## B2 PdZn
r²SCAN results
volume: 13.9 Å³/atom
experiment: PdZn (P4/mmm): volume 14.06 Å³/atom (diffraction)

## Na<sub>8</sub>Li(CN<sub>2</sub>)<sub>3</sub>(N<sub>3</sub>)<sub>3</sub> [Pm-3m]
r²SCAN results
volume: 13.0 Å³/atom

## Li4MgZn12Ga12 [I-43m]
r²SCAN results
volume: 15.6 Å³/atom

## orthorhombic CaHfO<sub>3</sub> [Pnma]
HSE06 results
volume: 12.7 Å³/atom

## Y<sub>2</sub>Si<sub>2</sub>O<sub>7</sub> [P4<sub>1</sub>2<sub>1</sub>2]
r²SCAN results
volume: 12.2 Å³/atom
experiment: Y2Si2O7 (C2/m): volume 12.91 Å³/atom (100 K, diffraction)

## Nb<sub>3</sub>V<sub>3</sub>O<sub>8</sub> [P2<sub>1</sub>/m]
r2SCANh results
volume: 11.1 Å³/atom

## Y<sub>2</sub>ScN<sub>3</sub> [P-3m1]
r²SCAN results
volume: 13.6 Å³/atom

## Mg<sub>3</sub>B<sub>4</sub>H<sub>2</sub> [P-3m1]
vdW-DF3-opt2 results
volume: 10.1 Å³/atom

## BeGa2GeN4 [I-4]
r2SCAN+rVV10 results
volume: 10.2 Å³/atom

## Ac<sub>2</sub>BeO<sub>4</sub> [P2<sub>1</sub>/c]
r²SCAN results
volume: 13.7 Å³/atom

## MgTiF<sub>6</sub> [R-3]
r²SCAN results
volume: 13.2 Å³/atom

## BeIrSbSe<sub>2</sub> [Pca2<sub>1</sub>]
r2SCAN+rVV10 results
volume: 18.8 Å³/atom